DFT results

We ran MACE-MPA-0 (machine-learned potential) on cobalt silver carbide (Co3AgC) (space group Pm-3m, cubic) and found that its enthalpy of formation is 0.23 eV per atom. We ran DFT (PBEsol) on Sr4AsBiO (space group I4mm) (remark: without LO-TO splitting) and found that its ω_max(Γ) is 305 cm-1. When ZrWB4 (space group Immm) is calculated with HSE06 hybrid DFT, the calculated energy band gap is 0.00 eV. When the Ti-Mo-Al compound TiMo2Al2 (space group P4/mbm, tetragonal) is calculated with MACE-MPA-0 (machine-learned potential), the elastic stiffness coefficient c44 is 103.4 GPa, the Hill-averaged Poisson ratio is 0.327, the longitudinal acoustic velocity (polycrystalline average) is 7.187 km/s, the isotropic aggregate VS is 3.644 km/s and the Debye temperature from elastic constants is 488.2 K. When zinc cadmium sulfide (ZnCd2S3) (space group P-3m1, trigonal) is calculated with DFT (PBEsol), the V/N is 18.4 A^3/atom. We ran DFT (PBEsol) on the Pt-Cu-In compound Pt2CuIn (space group I4/mmm, tetragonal) (remark: without LO-TO splitting) and found that its ω_max(Γ) is 199 cm-1. We ran HSE06 hybrid DFT on the W-Ru-Ir compound WRuIr2 (space group I4/mmm, tetragonal) and found that its electronic density of states near the Fermi level (within about 0.2 eV) is 0.469 states/eV per atom and its mean carrier speed at the Fermi energy is 5.412 10⁵ m/s. When lithium tantalum osmium germanide (LiTaOsGe) (space group F-43m, cubic) is calculated with MS2, the hole effective mass mh* harmonically averaged over directions is 0.479 mₑ. When tungsten silicide (WSi) (space group P2_13, cubic) is calculated with DFT (PBEsol), the lowest zone-centre optic mode frequency (negative when imaginary) is 103.1 cm-1. When t-hafnium(IV) oxide is calculated with LC-ωPBE, the V/N is 10.8 A^3/atom. In experiments on HfO2 (P21/c), the volume is 11.53 Å³/atom (diffraction). When Ni4ZnSb (space group C2/m) is calculated with HSE06 hybrid DFT, the enthalpy of formation is -0.12 eV per atom. When CdSnSSe (space group P-6m2) is calculated with PET-MAD-S 1.6 (machine-learned potential), the lowest zone-centre optic mode frequency (negative when imaginary) is 31.03 cm-1. We ran rVV10 on Hg2BrI (space group P4_2cm, tetragonal) (with the lattice vectors of Au2BrI) (remark: without LO-TO splitting) and found that its ω_max(Γ) is 137 cm-1. We ran DFT (PBEsol) on In3Al3As5Sb (space group Cm, monoclinic) and found that its enthalpy of formation is -0.26 eV per atom. When In3Al4P4As3 (space group R3m, rhombohedral) (pressure: 2 GPa) is calculated with r2SCAN meta-GGA, the lowest zone-centre optic mode frequency (negative when imaginary) is 33.91 cm-1. When potassium gold bromide (K2AuBr4) (space group P4/mmm, tetragonal) is calculated with r2SCAN+SOC, the V/N is 34.3 A^3/atom.